Computed values

With GFN1-xTB (tight binding), we obtain for ZB GaAs (remark: without LO-TO splitting) a top zone-centre optical mode of 213 cm-1. In the lab, it shows a highest zone-centre phonon of 268.2 cm⁻¹ (far-infrared ellipsometry).

Calculations on AgLi5AlSn [R3m] with PBEsol yield a theoretical density of 3.568 g/cm^3, an average nearest-neighbour interatomic distance of 2.734 Å, a lattice parameter a of 4.562 Å and an average distance from the Li site to its first coordination shell of 2.932 Å.